## SbCl3 (space group P63)
PBEsol results
mean atomic volume: 29.6 Å^3/atom

## NbBiBa2O6 (space group Pmm2, No. 25)
HSE06@PBE results
calculated band gap Eg: 2.64 eV
experimental value: NbBiBa2O6 (double perovskite, R-3): band gap 2.8 eV (film, 300 K, UV-vis-NIR absorption)

## rutile MgF2, starting from orthorhombic Pnnm
GLLB-SC results
calculated minimum direct band gap: 13.02 eV
experimental value: optical gap 11.8 eV (single crystal)

## SnZrPb2O6 (space group P4/mmm, No. 123)
MACE-MPA-0 (machine-learned potential) results
remark: without LO-TO splitting
highest-frequency Γ mode without LO–TO splitting: 710 cm^-1

## InGaN2 (space group Pmc21)
GFN1-xTB (tight binding) results
mean atomic volume: 14.9 Å^3/atom

## AlScN2 (space group P4/mmm, No. 123), biaxially strained by +1% in the (110) plane
PBE results
lowest optical phonon frequency at Γ (imaginary shown as negative): 44.99 cm^-1

## CO2 (space group P6222, No. 180)
r2SCAN results
lowest optical phonon frequency at Γ (imaginary shown as negative): -260.7 cm^-1
mean clamped-ion dielectric constant: 3.158

## MgZnO2 (space group Cm), +2% biaxial strain in the (010) plane, other dimensions held
rigid-ion Morse (force field) results
elastic strain energy: 7.970 meV atom⁻¹
average in-plane stress (σxx + σyy)/2 (tensile > 0): 5.170 GPa

## Ni (space group Fm-3m)
LDA results
bulk modulus K: 266 GPa
experimental value: bulk modulus 187.6 GPa (0 K)

## InBr (space group Cmcm)
HSE06 results
calculated band gap Eg: 1.11 eV
experimental value: band gap 2.13 eV (single crystal, 2 K, wavelength-modulated absorption)

## AlB2-type NbB2, 2.5 GPa
rSCAN results
density of states within about 0.2 eV of the Fermi energy: 0.324 states/eV per atom
average band velocity magnitude at EF: 8.604 10⁵ m/s

## As2Se3 (space group R-3m)
PBE+D3 results
mean atomic volume: 23.5 Å^3/atom
experimental value: As2Se3 (P21/c): volume 25.62 Å³/atom (diffraction)

## HfGe2SnO8 (space group P-4m2, No. 115)
PBE results
heat of formation: -1.85 eV per atom

## ZnIn2S4 (space group Fd-3m), +1.6% uniaxial strain along [111]
LDA results
calculated minimum direct band gap: 1.318 eV
experimental value: unstrained ZnIn2S4 (P63mc): band gap 2.46 eV (powder, diffuse reflectance)

## ScGaO3 (space group R3c, No. 161)
PBEsol results
density: 5.087 g/cm^3
mean nearest-neighbour distance: 1.960 Å
lattice parameter along the a axis: 5.172 Å
c: 13.75 Å
avg. NN distance at the Sc site (6 neighbors): 2.114 Å

## AlBN2 (space group R3m), -1% biaxial strain in the (0001) plane
GW (G0W0 from PBE) results
calculated minimum direct band gap: 5.495 eV

## Al3B5Si (space group Amm2, No. 38)
PET-MAD-S 1.6 (machine-learned potential) results
lowest optical phonon frequency at Γ (imaginary shown as negative): 134.3 cm^-1

## CuKH3 (space group I4/mcm, No. 140), uniaxial strain ∥ [110]: +2.4%
r2SCAN results
remark: doubtful: the cells may differ in a second way, such as a distortion that only some of them made, so their differences needn't come from the stated change
elastic strain energy: -2.976 meV atom⁻¹
uniaxial tensile stress (negative in compression): 0.031 GPa

## CdNaSb (space group P4/nmm, No. 129)
PBEsol results
remark: without LO-TO splitting
highest-frequency Γ mode without LO–TO splitting: 161 cm^-1

## Al3In2P3As2 (space group R3m, No. 160), biaxially strained by +1.6% in the (0001) plane
GFN1-xTB (tight binding) results
elastic strain energy: 4.412 meV atom⁻¹
average in-plane stress (σxx + σyy)/2 (tensile > 0): 1.894 GPa

## SnCuO2, ultrathin sheet, +2% uniaxial strain along the shortest lattice vector
PBE results
remark: doubtful
density of states within about 0.2 eV of the Fermi energy: 0.233 states/eV per atom

## PbSiGe2 (space group P-4m2, No. 115)
LDA results
density of states within about 0.2 eV of the Fermi energy: 0.104 states/eV per atom

## PtRb2H4 (space group I4/mmm, No. 139), lattice parameters set to K2PtH4 values
MACE-MPA-0 (machine-learned potential) results
Hill shear modulus: 8.02 GPa
Young's modulus E in the Hill approximation: 21.94 GPa
C11: 34.99 GPa
C12: 22.57 GPa
C13: 22.86 GPa
C33: 41.70 GPa

## BiSnBaNaO6 (space group F-43m, No. 216)
r2SCAN results
heat of formation: -1.78 eV per atom

## Sc2O2S (space group I4/mmm, No. 139), lattice parameters set to Sc2O2Se values
HSE06 results
calculated minimum direct band gap: 3.349 eV

## Nb3CoS6 (space group P6322, No. 182), biaxially strained by -1.5% in the (0001) plane
GFN1-xTB (tight binding) results
calculated band gap Eg: 0.00 eV
experimental value: unstrained Nb3CoS6 (P6322): band gap 0 eV (metallic, no gap)

## Zn2SeO (space group P3m1, No. 156)
r2SCAN results
density: 5.532 g/cm^3
mean nearest-neighbour distance: 2.128 Å
lattice parameter along the a axis: 3.636 Å
c: 11.84 Å
avg. NN distance at the O site (4 neighbors): 2.101 Å

## ZrTaBa2O6 (space group P4/mmm, No. 123), 2.5 GPa
PBEsol results
change in cell volume: -1.360 %

## Al2AsSb (space group R3m, No. 160), biaxially strained by -0.75% in the (0001) plane
PET-OMat-S (machine-learned potential) results
lowest optical phonon frequency at Γ (imaginary shown as negative): 58.28 cm^-1

## Li2Fe3TeO8 (space group P63mc), +1.5% biaxial strain in the (0001) plane
PBE results
mean atomic volume: 11.1 Å^3/atom

## ScPt3 (space group Pm-3m), on the lattice of ScGa3
PBE results
lowest optical phonon frequency at Γ (imaginary shown as negative): 91.20 cm^-1

## SnWO5 (space group Pm), at 15 GPa
PET-OMat-S (machine-learned potential) results
mean atomic volume: 12.5 Å^3/atom